DFT results

We ran SevenNet-0 (machine-learned potential) on Cr$_{2}$Zr$_{2}$C$_{3}$Si [P3m1] and found that its mean atomic volume is 12.1 Å^3/atom. We ran CHGNet 0.3.0 (machine-learned potential) on LiScBiNbO6 [Pm] and found that its mean atomic volume is 14.0 Å^3/atom. When the vanadium niobium oxide VNbO$_{4}$ [Cmmm] (-3% uniaxial strain along [100]) is calculated with GGA-PBEsol, the mean atomic volume is 10.6 Å^3/atom. When ordered Ge$_{0.25}$Si$_{0.75}$O$_{2}$ [P2/m] (+1% biaxial strain in the (010) plane) is calculated with rigid-ion Morse (force field), the mean atomic volume is 8.7 Å^3/atom. We ran GGA-PBEsol on Ta$_{2}$W$_{2}$CN [P2/m] (+1.5% uniaxial strain along [100]) and found that its mean atomic volume is 12.8 Å^3/atom. When the samarium titanium iron carbide SmTiFe$_{11}$C [Imm2] is calculated with GGA-PBE, the mean atomic volume is 12.7 Å^3/atom. When Ga2AlAs2Sb [I-4m2] (-0.5% biaxial strain in the (001) plane) is calculated with PET-MAD-S 1.6 (machine-learned potential), the mean atomic volume is 24.7 Å^3/atom. We ran PET-OMat-S (machine-learned potential) on the ruthenium cobalt silicide Ru$_{2}$Co$_{3}$Si$_{10}$ [I4/mmm] and found that its mean atomic volume is 13.8 Å^3/atom. Experiment gives unstrained ZnTe (P63mc) a volume of 27.59 Å³/atom (diffraction). When hexagonal ZnTe [P6$_{3}$mc] (+0.8% biaxial strain in the (0001) plane) is calculated with bond-order (force field), the mean atomic volume is 27.7 Å^3/atom. As measured, AgCl (Fm-3m) has a volume of 21.33 Å³/atom (diffraction). We ran GGA-PBEsol on rock-salt AgCl and found that its mean atomic volume is 20.2 Å^3/atom. When LaPt2Si [R-3m] is calculated with GGA-PBE, the mean atomic volume is 20.7 Å^3/atom. When the scandium tantalum oxide ScTaO$_{4}$ [P$\bar{1}$] (+0.5% uniaxial strain along [100]) is calculated with GGA-PBEsol, the mean atomic volume is 10.8 Å^3/atom. When MnS2 (Pa-3) is measured, the volume is 18.76 Å³/atom (diffraction). We ran MACE-MPA-0 (machine-learned potential) on the manganese sulfide MnS$_{2}$ [Fd$\bar{3}$m] and found that its mean atomic volume is 18.8 Å^3/atom. When TaAsCl [P$\bar{6}$m2] (P-6m2 order with 33% unlike pairs) is calculated with PBE+D3(BJ), the mean atomic volume is 19.3 Å^3/atom. When Zr$_{2}$CO [R$\bar{3}$m] is calculated with GGA-PBE, the mean atomic volume is 12.7 Å^3/atom. We ran PET-OMAD-S (machine-learned potential) on WMoN2 [Imm2] (+1.6% biaxial strain in the (010) plane) and found that its mean atomic volume is 10.1 Å^3/atom. We ran GFN1-xTB (tight binding) on Al2PAs [P-4m2] (+1.2% biaxial strain in the (001) plane) and found that its mean atomic volume is 21.7 Å^3/atom. When ordered Zr$_{0.5}$Ti$_{0.5}$N [R$\bar{3}$m] (-1% biaxial strain in the (0001) plane) is calculated with PET-OMat-S (machine-learned potential), the mean atomic volume is 10.8 Å^3/atom. When the bismuth vanadium sulfide BiVS$_{4}$ [P$\bar{6}$m2] (spins alternating (0001) planes) is calculated with PBE+D3(BJ), the mean atomic volume is 20.1 Å^3/atom. When the barium lead hafnium oxide Ba$_{2}$PbHf$_{3}$O$_{9}$ [P4/mmm] (at 5 GPa) is calculated with r²SCAN, the mean atomic volume is 13.9 Å^3/atom. When Al$_{4}$P$_{3}$N [P$\bar{4}$3m] is calculated with GFN1-xTB (tight binding), the mean atomic volume is 19.2 Å^3/atom. When Pb2SeS [P-4m2] is calculated with LDA, the mean atomic volume is 35.6 Å^3/atom. Experimentally, GeSe (Pnma) has a volume of 22.57 Å³/atom (diffraction). We ran GGA-PBE on rock-salt GeSe and found that its mean atomic volume is 22.7 Å^3/atom. When the platinum fluoride PtF$_{2}$ [P4$_{2}$/mnm] is calculated with r²SCAN, the mean atomic volume is 14.0 Å^3/atom.